DFT results

We ran HSE06 hybrid DFT on HfSiO4 (hafnium silicate) [Cmmm] ((010) plane strained biaxially by +1.2%) and found that its theoretical energy band gap is 3.5 eV. As measured, unstrained HfSiO4 (amorphous) has a band gap of 6.0 eV. When BeNaAs [P63/mmc] ((10-10) plane strained biaxially by +1%) is calculated with HSE12s, the theoretical energy band gap is 1.9 eV. We ran DD-PBE0 on C16H20S2 [P-1] and found that its theoretical energy band gap is 4.5 eV. When Ir2Ta [Cmmm] (-4.5% uniaxial deformation along [100]) is calculated with r2SCAN meta-GGA, the theoretical energy band gap is 0.0 eV. When CoNiSi4 [Pmmn] (+3% biaxial strain in the (100) plane, other dimensions held) is calculated with DFT (PBEsol), the theoretical energy band gap is 0.0 eV. When TiHfYKO6 [F-43m] (P = 4 GPa) is calculated with HSE06 hybrid DFT, the theoretical energy band gap is 3.9 eV. We ran r2SCAN meta-GGA on AgAu4Sn [F-43m] and found that its theoretical energy band gap is 0.0 eV. When an isolated sheet of Al2Si2P3Br3 is calculated with DFT (PBEsol), the theoretical energy band gap is 2.4 eV. We ran HSE06+D3 on C10H6S2 [P-1] (P = 1.5 GPa) and found that its theoretical energy band gap is 3.1 eV. We ran HISS on BaAg2SiS3Se [Cm] and found that its theoretical energy band gap is 2.3 eV. When VWS3Se [P3m1] (at 6 GPa) is calculated with HISS, the theoretical energy band gap is 0.0 eV. We ran DD-r²SCANH on C6H4BCl3N2Te [C2/m] (at the lattice parameters of C6H4BCl3N2Se) and found that its theoretical energy band gap is 2.8 eV. We ran HSE06@PBE on LiTaO3 (lithium tantalate) [Cmcm] and found that its theoretical energy band gap is 5.6 eV. In the lab, LiTaO3 (near-stoichiometric ferroelectric LiTaO3, R3c) shows an optical gap of 4.7 eV (UV-visible-NIR absorption). When CuLi2PS4 [Pc] is calculated with HSE06 hybrid DFT, the theoretical energy band gap is 3.3 eV. We ran TASK on Ag2HfSe3 [Cmc21] and found that its theoretical energy band gap is 1.5 eV. We ran MGGAC on Ga2Ba3O6 [I4/mmm] (P = 20 GPa) and found that its theoretical energy band gap is 2.0 eV. We ran OFR2 on CoZrNi2Si4 [Pmm2] (on the lattice of CoPtNi2Si4) and found that its theoretical energy band gap is 0.0 eV. We ran rVV10 on C30H12O4 [P-1] (P = 2 GPa) and found that its theoretical energy band gap is 1.2 eV. In the lab, C30H12O4 (P-1) shows an optical gap of 2.2 eV (film, UV-vis absorption onset). When NbTaSrBa3O9 [P3m1] ((0001) plane strained biaxially by +1%) is calculated with GW (G0W0@HSE06), the theoretical energy band gap is 5.3 eV. When litharge (lead(II) oxide) (-1% uniaxial deformation along [110]) is calculated with PBE0-1/3, the theoretical energy band gap is 2.9 eV. Measurements on unstrained PbO (α, P4/nmm) find a band gap of 1.96 eV (direct). We ran PBEsol+DMFT on corundum-type vanadium sesquioxide (P = 9 GPa) and found that its theoretical energy band gap is 0.0 eV. Experiment gives V2O3 (monoclinic, antiferromagnetic insulator, C2/c) at ambient pressure a band gap of 0.75 eV (single crystal, optical conductivity). When Sn2Zn4SeTe5 [P3m1] is calculated with HSE06 hybrid DFT, the theoretical energy band gap is 0.0 eV. When IrCoV2Si2 [P-4m2] (-2% uniaxial deformation along [110]) is calculated with HSE06 hybrid DFT, the theoretical energy band gap is 1.1 eV. We ran HSE06 hybrid DFT on Pb2SnZnS4 [P4/mmm] and found that its theoretical energy band gap is 0.5 eV.